| formula | symmetry | system | method | remark | result | observed |
|---|---|---|---|---|---|---|
| GaNiTi | I4mm | - | MACE-MPA-0 (machine-learned potential) | - | elastic stiffness coefficient c$_{44}$ 86.57 GPa; Poisson's ratio from the Hill-averaged bulk and shear moduli 0.334; polycrystalline longitudinal elastic wave velocity v$_{l}$ 5.459 km/s; shear sound speed (polycrystalline) 2.727 km/s; elastic Debye temperature θ$_{D}$ 378.2 K | - |
| VTaCu$_{6}$S$_{8}$ | P$\bar{4}$m2 | - | DFT-HSE06 | - | calculated energy band gap 2.21 eV | - |
| Ag$_{2}$AuTi | I4/mmm | - | DFT-PBEsol | - | polycrystalline longitudinal elastic wave velocity v$_{l}$ 4.199 km/s; shear sound speed (polycrystalline) 1.984 km/s; elastic Debye temperature θ$_{D}$ 261.6 K | - |
| ZrSi2-type HfGe$_{2}$ | - | under biaxial strain of +1.5% in the (001) plane, other dimensions fixed | DFT-PBEsol | - | lowest q = 0 optical phonon frequency ν$_{opt}$ (minus sign if imaginary) 73.62 cm-1 | - |
| RhW$_{3}$ | Immm | - | DFT-r2SCAN | - | mean atomic volume 15.5 Å³/atom | - |
| CdPb$_{3}$S$_{2}$Se$_{2}$ | R3m | - | revM11 | - | calculated energy band gap 5.80 eV | - |
| Ag$_{2}$LaSrP$_{2}$ | P$\bar{3}$m1 | - | DFT-r2SCAN | - | calculated energy band gap 0.00 eV | - |
| ZnGaInO$_{4}$ | Imma | - | HSE03 | - | calculated energy band gap 3.13 eV | ZnGaInO4 (R-3m): band gap = 3.5 eV (single crystal) |
| Pb$_{4}$GeSn$_{3}$ | Cmm2 | - | DFT (LDA) | without LO-TO splitting | top zone-centre optical mode 196 cm-1 | - |
| SnNiSc | F$\bar{4}$3m | - | vdW-DF3-opt1 | - | density of states within about 0.2 eV of the Fermi energy 1.059 states/eV per atom; mean carrier speed at the Fermi energy 2.842 10⁵ m/s | - |
| AuSbAs | P3m1 | - | rev-vdW-DF2 | - | mean atomic volume 22.8 Å³/atom | - |
| AlTl$_{3}$In$_{3}$As$_{7}$ | R3m | - | BEEF-vdW | doubtful: it includes the strain energy of another functional's geometry | ΔH$_{f}$ -0.04 eV/atom | - |
| Al$_{2}$CuLiS$_{4}$ | I$\bar{4}$ | constrained to the LiCuAl$_{2}$Se$_{4}$ lattice | DFT-r2SCAN | without LO-TO splitting | top zone-centre optical mode 375 cm-1 | - |
| Pt$_{3}$SeS$_{5}$ | R3 | - | rVV10 | - | ΔH$_{f}$ -0.45 eV/atom | - |
| stibnite (Sb2S3) | Pnma | - | PET-OMat-S+D3(BJ) (machine-learned potential) | - | mean atomic volume 23.4 Å³/atom | volume = 24.33 Å³/atom (225 K, diffraction) |
| Hf$_{5}$C$_{2}$Ge$_{2}$Sn | R3m | - | DFT-HSE06 | - | density of states within about 0.2 eV of the Fermi energy 0.357 states/eV per atom | - |